Calculated properties

Ga3AlN3As (Pm), (001) plane strained biaxially by -2.4% by DFT-r2SCAN -> atomic volume 13.1 Å³ per atom
Cs2SrCdCl6 (Fm-3m), (110) plane strained biaxially by +0.8% by DFT-r2SCAN -> atomic volume 32.7 Å³ per atom
ZnCdN4F4 (C2/m) by rVV10 (remark: doubtful: the cell isn't fully relaxed) -> atomic volume 15.2 Å³ per atom
Ac2Lu2Te5S (Cm), (010) plane strained biaxially by -2.4% by DFT-PBEsol -> atomic volume 30.4 Å³ per atom
AlIn3P3Sb (Pm), +2.4% uniaxial deformation along [100] by DFT (LDA) -> atomic volume 25.7 Å³ per atom
Li2TlGaTe4 (I-4), -1% uniaxial deformation along [001] by PBEsol+D3(BJ) -> atomic volume 29.7 Å³ per atom
SrMg2Sn2 (I4/mmm), +2.4% uniaxial strain along [110] by rev-vdW-DF2 -> atomic volume 28.2 Å³ per atom
YSAt (P2_1/m) by PET-MAD-S 1.6 (machine-learned potential) -> atomic volume 35.7 Å³ per atom
MgCd3Rh4Ge2 (Cm) by DFT-PBEsol -> atomic volume 17.1 Å³ per atom
Ge2Bi2STe4 (R3m) by DFT (LDA) -> atomic volume 28.5 Å³ per atom
RbK2InCl4 (P2/m), -1.5% biaxial strain in the (001) plane by DFT-r2SCAN -> atomic volume 32.3 Å³ per atom
TiMoSe4 (P-6m2) by DFT (LDA) -> atomic volume 19.8 Å³ per atom
ZrMo (P4/nmm) by DFT-HSE06 -> atomic volume 18.8 Å³ per atom
HfPdSi (P-62m) by PET-OMAD-S (machine-learned potential) -> atomic volume 15.9 Å³ per atom; vs experimental value: HfPdSi (Pnma): volume = 16.05 Å³/atom (diffraction)
TaW5 (Cmmm), -3.6% uniaxial strain along [001] by EAM (force field) -> atomic volume 15.9 Å³ per atom
MgY2Rh (P4/mmm) by MACE-MPA-0 (machine-learned potential) -> atomic volume 24.0 Å³ per atom